Simulation summary

Calculations on alpha-Sn (space group No. 227) with DFT (r2SCAN) yield a lattice constant a of 6.565 Å, a density of 5.575 g/cm³ and a mean distance to the nearest neighbour of 2.843 Å. In experiments on Sn (Fd-3m), a = 6.491 Å (cubic (FCC lattice)) and the density is 5770 kg/m³ (grey, 298 K).
With DFT (r2SCAN), we obtain for NaCuH2S2 (space group Pccm) (+1% biaxial strain in the (010) plane) a lattice constant a of 4.733 Å, a lattice constant b of 6.480 Å, a lattice constant c of 6.442 Å, a density of 2.567 g/cm³, a mean distance to the nearest neighbour of 1.761 Å and a shortest distance from S to its first shell of neighbours of 1.352 Å.
Calculations on rhombohedral SnSi₆Ge₇ (space group No. 160) with DFT (PBEsol) yield a lattice constant a of 3.966 Å, a lattice constant c of 68.32 Å, a density of 4.258 g/cm³, a mean distance to the nearest neighbour of 2.409 Å, a shortest distance from Ge to its first shell of neighbours of 2.376 Å and a longest distance from Ge to its first shell of neighbours of 2.632 Å.
With PBE+U, we obtain for monoclinic Li₄SbVO₆ (space group No. 15) a lattice constant a of 5.276 Å, a lattice constant b of 9.004 Å, a lattice constant c of 9.936 Å and a β of the conventional cell of 99.50 °.
Calculations on trigonal ZrSnTe₄ (space group No. 156) (-1.6% isotropic strain within the (0001) plane) with PBE+D3(BJ) yield a lattice constant a of 3.939 Å, a lattice constant c of 13.27 Å, a density of 6.708 g/cm³, a mean distance to the nearest neighbour of 2.911 Å, a shortest distance from Te to its first shell of neighbours of 2.896 Å and a longest distance from Te to its first shell of neighbours of 2.931 Å.
With DFT (r2SCAN), we obtain for TaNbMo2Al12 (space group Pmmm) (-1.2% uniaxial strain along [100]) a lattice constant a of 3.746 Å, a lattice constant b of 7.712 Å, a lattice constant c of 8.423 Å, a density of 5.388 g/cm³, a mean distance to the nearest neighbour of 2.677 Å and a shortest distance from Mo to its first shell of neighbours of 2.619 Å.
Calculations on BePb4SSe4 (space group I4mm) with rev-vdW-DF2 yield a lattice constant a of 4.268 Å, a lattice constant c of 29.41 Å, a density of 7.352 g/cm³, a mean distance to the nearest neighbour of 2.631 Å, a shortest distance from Se to its first shell of neighbours of 2.243 Å and a longest distance from Se to its first shell of neighbours of 3.021 Å.
With DFT (PBEsol), we obtain for GeSi5N8 (space group R-3m) a lattice constant a of 5.528 Å, a lattice constant c of 13.61 Å, a density of 4.498 g/cm³ and a mean distance to the nearest neighbour of 1.817 Å.
Calculations on orthorhombic Sr₂PdO₃ (space group No. 71) ([001] axis strained uniaxially by +2%) with DFT (r2SCAN) yield a lattice constant a of 3.518 Å, a lattice constant b of 3.993 Å, a lattice constant c of 13.08 Å, a density of 5.957 g/cm³, a mean distance to the nearest neighbour of 2.206 Å and a shortest distance from O to its first shell of neighbours of 1.997 Å. Measurements on Sr2PdO3 (Immm) find a = 3.534, b = 3.982, c = 12.841 Å (single crystal, 296 K, single-crystal X-ray diffraction, on the paper's own axes). Measurements on unstrained Sr2PdO3 (Immm) find a density of 6.06 g/cm³ (X-ray density, X-ray powder diffraction).
With DFT (PBE), we obtain for orthorhombic SnGeO₄ (space group No. 30) a lattice constant a of 5.061 Å, a lattice constant b of 4.616 Å, a lattice constant c of 5.630 Å, a density of 6.446 g/cm³ and a mean distance to the nearest neighbour of 1.917 Å.
With DFT (PBE), we obtain for orthorhombic BC₂N (space group No. 25) a lattice constant a of 2.538 Å, a lattice constant b of 2.566 Å, a lattice constant c of 3.645 Å, a density of 3.416 g/cm³, a mean distance to the nearest neighbour of 1.552 Å and a shortest distance from C to its first shell of neighbours of 1.528 Å.
Calculations on delta-MoN (space group No. 186) with DFT (PBEsol) yield a lattice constant a of 5.682 Å, a lattice constant c of 5.630 Å, a density of 9.280 g/cm³ and a mean distance to the nearest neighbour of 2.134 Å. Experimentally, it has a = 5.725, c = 5.608 Å (hexagonal, N superlattice). Experimentally, MoN (hexagonal) has a density of 9.18 g/cm³ (theoretical density).
With PBE+D3(BJ), we obtain for Al2Se2ClBr (space group Pmm2) a lattice constant a of 3.530 Å, a lattice constant b of 5.172 Å, a lattice constant c of 7.412 Å, a density of 4.016 g/cm³, a mean distance to the nearest neighbour of 2.463 Å and a shortest distance from Al to its first shell of neighbours of 2.385 Å.
Calculations on MgCdS2 (space group P3m1) (-2% uniaxial strain along [11-20]) with DFT (PBEsol) yield a lattice constant a of 4.084 Å, a lattice constant c of 6.611 Å, a density of 3.545 g/cm³, a mean distance to the nearest neighbour of 2.464 Å, a shortest distance from Cd to its first shell of neighbours of 2.509 Å and a longest distance from Cd to its first shell of neighbours of 2.523 Å.
With DFT (PBE), we obtain for cubic spinel ZnIn₂O₄ a lattice constant a of 9.054 Å, a density of 6.425 g/cm³, a mean distance to the nearest neighbour of 2.100 Å, a shortest distance from O to its first shell of neighbours of 2.057 Å and a longest distance from O to its first shell of neighbours of 2.209 Å.
Calculations on NiMn3O7 (space group R-3) with PBE+U yield a lattice constant a of 7.654 Å and a lattice constant c of 14.73 Å.